First-principles data

Task: estimate the PET-OMat-S (machine-learned potential) result for V3IrPt2 (C2/m).
Answer: bulk modulus 241 GPa

Task: estimate the HSE06 hybrid DFT result for HfZrNi4Al2 (P-6m2).
Answer: density of states within about 0.2 eV of the Fermi level 0.508 states/eV per atom

Q: What does MS-PBEl give for Ag2ZnPbTe4 (I-42m)?
A: The volume is 32.8 Å³/atom.

Q: What does r2SCAN meta-GGA give for CuAgSn8 (C222)?
A: The volume is 24.9 Å³/atom.

Q: What does DFT (PBEsol) give for TiNi2Ga (P4/mmm) (remark: without LO-TO splitting)?
A: The highest zone-center phonon frequency is 303 cm-1.

Q: What does DFT (PBEsol) give for CoRh2Pt (I-4m2)?
A: The formation energy is 0.00 eV/atom.

Measurements on WS2 (P63/mmc) at ambient pressure find a volume of 17.68 Å³/atom (diffraction).
Q: What does r2SCAN+rVV10 give for 2H-WS2 (at p = 2 GPa)?
A: The volume is 17.4 Å³/atom.

Task: estimate the GFN1-xTB (tight binding) result for In5P2As2Sb (I-4m2) (remark: without LO-TO splitting).
Answer: highest zone-center phonon frequency 334 cm-1

Experiment gives NbCo2Al (Fm-3m) a saturation moment per atom of 0.338 μB (L2_1).
Task: estimate the r2SCAN+SOC result for Heusler NbCo2Al (Fm-3m).
Answer: net magnetic moment 0.50 μB/atom

Q: What does DFT-LDA give for TiNbC2 (Pmm2)?
A: The density of states within about 0.2 eV of the Fermi level is 0.822 states/eV per atom and the mean Fermi velocity is 2.740 10⁵ m/s.

Q: What does r2SCAN meta-GGA give for MnIn (P6/mmm) (-2% uniaxial strain parallel to [11-20])?
A: The mean transverse strain is 0.412 %.

Task: estimate the rVV10 result for Si2Te (Cmcm) (at p = 8 GPa) (remark: without LO-TO splitting).
Answer: highest zone-center phonon frequency 522 cm-1

Q: What does DFT (PBEsol) give for Ta2NbAsP2 (Amm2) (-3% uniaxial strain parallel to [001])?
A: The density of states within about 0.2 eV of the Fermi level is 0.146 states/eV per atom, the energy relative to the unstrained cell is 9.959 meV/atom and the uniaxial stress, positive in tension is -6.627 GPa.

Task: estimate the r2SCAN meta-GGA result for Ga2Sc2AlN5 (R3m) (at p = 3 GPa) (remark: without LO-TO splitting).
Answer: highest zone-center phonon frequency 746 cm-1

Task: estimate the DFT (PBEsol) result for TiNbRu4Rh2Al4 (C2/m).
Answer: formation energy -0.78 eV/atom

Task: estimate the HSE06 hybrid DFT result for YAgOS (R-3m).
Answer: calculated smallest direct gap 2.083 eV

When unstrained NiSi2 (Fm-3m) is measured, the volume is 13.17 Å³/atom (diffraction).
Q: What does GFN1-xTB (tight binding) give for NiSi2 (Fm-3m) (ε_biax = -1% in the (001) plane)?
A: The volume is 15.0 Å³/atom.

Task: estimate the r2SCAN meta-GGA result for Ta4TiVN6 (P-6).
Answer: density of states within about 0.4 eV of the Fermi level 0.167 states/eV per atom

Q: What does r2SCAN meta-GGA give for CsRbLi2BrCl3 (Cm)?
A: The calculated band gap is 5.22 eV.

Task: estimate the HSE06 hybrid DFT result for BaPdSnSi2 (I4mm).
Answer: volume 22.3 Å³/atom

Task: estimate the HSE06 hybrid DFT result for V2MoO8 (Cmm2) (+1% uniaxial strain parallel to [001]) (remark: doubtful: it relaxed to a cell whose proportions differ from the given one's by over 8%).
Answer: calculated band gap 2.68 eV

Q: What does DFT-LDA give for NbRhPb (F-43m) (remark: doubtful)?
A: The static dielectric constant is 35.3.

Task: estimate the TASK result for AgCdPO4 (I-4).
Answer: mean electron effective mass 0.46 m_e

Q: What does r2SCAN+SOC give for InGa5P3Sb3 (P3m1)?
A: The volume is 25.4 Å³/atom.

Task: estimate the r2SCAN meta-GGA result for Sc2SrSnO6 (R3).
Answer: static dielectric constant 15.2

Task: estimate the r2SCAN meta-GGA result for In4Al2PSb5 (P3m1) (ε_biax = -3% in the (0001) plane).
Answer: lattice constant a 4.318 Å, lattice constant c 22.44 Å, density 5.283 g/cm³, mean distance to the nearest neighbour 2.672 Å, shortest distance from In to its first shell of neighbours 2.563 Å and longest distance from In to its first shell of neighbours 2.823 Å

Task: estimate the r2SCAN meta-GGA result for LiVTe2 (P63/mmc) (same cell size and shape as LiNbTe2) (remark: without LO-TO splitting).
Answer: highest zone-center phonon frequency 302 cm-1

Task: estimate the GFN1-xTB (tight binding) result for Be2SeTe (I-42d).
Answer: bulk modulus 85 GPa

Task: estimate the HISS+SOC result for Sn3Hg2PbS6 (P-31m) (remark: doubtful: it relaxed to a cell whose proportions differ from the given one's by over 8%).
Answer: volume 25.2 Å³/atom

Q: What does DFT (PBEsol) give for LaPdGa (C2/m)?
A: The lowest optical phonon at the zone centre (negative if imaginary) is 74.75 cm⁻¹, the electron-phonon coupling constant λ is 0.614 and the electrons' mean free path at 300 K is 3.603 nm.

Q: What does MN12-SX give for Mg2HgZn2Te5 (R3m)?
A: The calculated smallest direct gap is 1.399 eV.

Task: estimate the DFT (PBEsol) result for FrAu3SeS (Cm).
Answer: volume 29.9 Å³/atom